DFT results

* BaSrLa2Pt8 [Immm]: r²SCAN calculated density 11.88 g/cm³, average nearest-neighbor distance 2.802 Å, lattice parameter along the a axis 4.424 Å, cell length b 7.676 Å, unit-cell parameter c 16.98 Å, average nearest-neighbor distance at the 3-coordinate Pt site 2.557 Å
* LaLuCo2Si2 [Imma], +2.4% uniaxial strain along [100]: r2SCAN+rVV10+SOC mean density of states in a window of roughly ±0.4 eV centred on E_F 0.562 states/eV per atom
* MnTe [Cmc21]: SevenNet-0+D3(BJ) (machine-learned potential) (remark: doubtful) volume 31.0 Å³ per atom [expt.: MnTe (P63/mmc): volume = 24.89 Å³/atom (diffraction)]
* NiPt3Au4 [R-3m]: PBEsol volume 15.5 Å³ per atom